Cl4GeRb2 (C2/m, No. 12), using the Rb2SnCl4 cell parameters
functional: RS-DDH
calculated lowest direct band-gap energy E_dir: 5.009 eV

silver aluminum selenide (Ama2, No. 40)
functional: r2SCAN
ρ_calc: 4.899 g/cm^3
mean nearest-neighbour distance: 2.424 Å
length of lattice vector a: 8.336 Å
length of lattice vector b: 8.452 Å
unit-cell edge length c: 11.27 Å
average distance from the Al site to its 4 nearest neighbors: 2.444 Å
measured: AgAlSe2 (chalcopyrite, I-42d): density = 5.07 g/cm³ (X-ray)

nickel orthosilicate spinel, under uniaxial strain of -1.5% in the [111] direction
functional: mBJ
net magnetic moment μ: 0.6 μ_B/atom

CCl6In4O (R3m, No. 160)
functional: r²SCAN+rVV10
atomic volume: 30 Å³/atom

HfMn2Sb2 (I4/mmm, No. 139)
functional: WC
DOS near EF (about ±0.2 eV): 0.670 states/eV per atom
spin polarization near EF: -8.87 %
highest spin moment of any atom: 2.948 μB

tetragonal silver gallium sulfide, under uniaxial strain of +2% in the [100] direction
functional: HSE06
atomic volume: 22 Å³/atom
measured: unstrained AgGaS2 (I-42d): volume = 21.30 Å³/atom (diffraction)

Ag2Pd5Te (I4mm, No. 107), under uniaxial strain of +2.4% in the [001] direction
functional: r2SCAN
length of lattice vector a: 6.664 Å
unit-cell edge length c: 5.973 Å
ρ_calc: 10.96 g/cm^3
mean nearest-neighbour distance: 2.676 Å
smallest first-neighbour distance of silver: 2.790 Å
maximum first-shell bond length around silver: 2.987 Å

Co2Hf3Ta2 (C2/m, No. 12)
functional: r2SCAN
DOS near EF (about ±0.2 eV): 0.761 states/eV per atom

Br5IK2Mo (I4mm, No. 107)
functional: SevenNet-l3i5 (machine-learned potential)
formation energy from the elements: -1.2 eV atom⁻¹

NiW3 (Fm-3m, No. 225)
functional: PBEsol
G_VRH: 40.97 GPa
modulus of elasticity (Hill average): 117.4 GPa
C11: 289.7 GPa
C12: 289.0 GPa
C44: 135.0 GPa
Poisson's ratio (Voigt–Reuss–Hill average): 0.432

CuF6Tc (R-3, No. 148), +1.5% (0001) biaxial strain
functional: PBEsol
remark: doubtful: the average over energy may be far from the value at the Fermi level itself, and can even change the other way
DOS near EF (about ±0.2 eV): 1.548 states/eV per atom

CdLa2MnO6 (R-3, No. 148)
functional: MACE-MPA-0 (machine-learned potential)
C44: 16.91 GPa
Poisson's ratio (Voigt–Reuss–Hill average): 0.418
longitudinal sound speed in the polycrystalline material: 4.852 km/s
aggregate shear-wave velocity VS: 1.821 km/s
Debye temperature (elastic): 259.4 K

KO2Y (P63/mmc, No. 194), under an applied pressure of 10 GPa
functional: PET-MAD-S 1.6 (machine-learned potential)
G_VRH: 64.48 GPa
modulus of elasticity (Hill average): 164.0 GPa
C11: 238.4 GPa
C12: 81.20 GPa
C13: 66.13 GPa
C33: 183.8 GPa

Cl2F3GeI (Cmce, No. 64)
functional: LDA
remark: doubtful: it relaxed to a cell whose proportions differ from the given one's by over 8%
formation energy from the elements: -1.6 eV atom⁻¹

Co5Ga3 (Cmmm)
functional: PBEsol
calculated energy band gap: 0.0 eV

As4Ga3In3P2 (P3m1, No. 156)
functional: PBEsol
bulk modulus B: 64 GPa

Al2B3In3P8 (P222, No. 16)
functional: r2SCAN
remark: doubtful
average electron effective mass: 0.29 m_0

In2N4ScY (I-4m2, No. 119), using the YScGa2N4 cell parameters
functional: r²SCANh
calculated energy band gap: 2.5 eV

Co3FeTi4 (I4/mmm, No. 139), ordered I4/mmm structure with 50% unlike-atom pairs
functional: EAM (force field)
G_VRH: 37.08 GPa
modulus of elasticity (Hill average): 101.8 GPa
max. Γ phonon freq. (computed cell): 307.7 cm-1
total energy with respect to the P4/mmm-ordered phase: -4.198 meV atom⁻¹
Poisson's ratio (Voigt–Reuss–Hill average): 0.372
longitudinal sound speed in the polycrystalline material: 5.406 km/s

cubic perovskite strontium ferrate(IV), +2% (001) biaxial strain
functional: PBEsol+DMFT
max. long-lived d moment (PM state): 3.738 μB
largest instantaneous d-shell magnetic moment: 3.901 μB

ZrNi2Cu3 (P6/mmm)
functional: HSE06
remark: doubtful: it includes the strain energy of another functional's geometry
formation energy from the elements: -0.1 eV atom⁻¹

Ba2SO (Pmma)
functional: r2SCAN
length of lattice vector a: 7.164 Å
length of lattice vector b: 4.094 Å
unit-cell edge length c: 7.129 Å
ρ_calc: 5.126 g/cm^3
mean nearest-neighbour distance: 2.877 Å

Cd2Hg2S3Se (Pm), -1.5% biaxial strain in the (010) plane
functional: HSE06
calculated lowest direct band-gap energy E_dir: 1.014 eV
ΔE vs. the undeformed cell: 3.471 meV atom⁻¹
mean in-plane stress σ∥ (positive = tensile): -1.320 GPa

K2O4PTl (Imm2, No. 44)
functional: r²SCAN+D3(BJ)
remark: doubtful
reciprocal of the direction-averaged inverse hole effective mass: 1.428 m_0